Simulation summary

Task: estimate the DFT (r2SCAN) result for Li2TlPBr6 (R-3).
Answer: lattice constant a 6.692 Å, lattice constant c 23.31 Å, density 4.015 g/cm³ and mean distance to the nearest neighbour 2.682 Å

Task: estimate the r2SCAN+D3(BJ) result for PtSSe (P-3m1).
Answer: lattice constant a 3.634 Å, lattice constant c 10.43 Å, density 8.520 g/cm³ and mean distance to the nearest neighbour 2.439 Å

Task: estimate the DFT (PBEsol) result for NaCaIrH6 (F-43m).
Answer: formation energy -0.59 eV per atom

Task: estimate the DFT-LDA result for Ga6AlSb7 (R3m).
Answer: volume 27.9 Å³ per atom

Task: estimate the DFT (r2SCAN) result for MnAg2AuS4 (I-42m) (+1% biaxial strain in the (001) plane).
Answer: density of states within about 0.2 eV of the Fermi level 0.482 states/eV per atom, spin polarisation near the Fermi level 50.46 %, largest spin moment on one atom 3.050 μB, energy relative to the unstrained cell 0.368 meV/atom and mean in-plane stress, positive in tension 0.250 GPa

Q: What does rev-vdW-DF2 give for CdI2-type silicon(IV) sulfide (+2.25% uniaxial strain along [11-20], other dimensions held) (remark: without LO-TO splitting)?
A: The highest zone-center phonon frequency is 547 cm⁻¹.
Experimentally, unstrained SiS2 (bulk chain structure of edge-sharing tetrahedra, Ibam) has a highest zone-centre phonon of 630 cm⁻¹ (Raman).

Q: What does BLYP give for Lu2Hf2O7 (lutetium hafnate) (C2/m)?
A: The hole mass (harmonic mean over directions) is 1.691 m_e.

Task: estimate the PET-MAD-S 1.6 (machine-learned potential) result for Au2InGaO4 (P-6m2).
Answer: lowest optical phonon at the zone centre (negative if imaginary) 19.54 cm⁻¹

Task: estimate the DFT (PBEsol) result for Sr3InO (Pm-3m) (+2% biaxial strain in the (001) plane).
Answer: density of states within about 0.2 eV of the Fermi level 0.912 states/eV per atom, Drude plasma energy (mean over directions) 2.843 eV, Drude plasma energy (in the basal plane) 2.703 eV, Drude plasma energy (along c) 3.104 eV, resistivity times mean free path, ρλ (mean over directions) 22.19 10⁻¹⁶ Ω m² and resistivity times mean free path, ρλ (in the basal plane) 26.36 10⁻¹⁶ Ω m²

Q: What does DFT-LDA give for MgCN2 (magnesium carbodiimide) (R-3m)?
A: The volume is 10.4 Å³ per atom.

Q: What does vdW-DF3-opt1 give for CoSn2 (cobalt distannide) (I4/mcm)?
A: The density of states within about 0.2 eV of the Fermi level is 0.512 states/eV per atom.

Q: What does DFT (PBEsol) give for NbIrAgPt (Pmmm) (on the lattice of NbIrRhPt)?
A: The electron-phonon coupling constant λ is 0.710 and the electrons' mean free path at 300 K is 2.952 nm.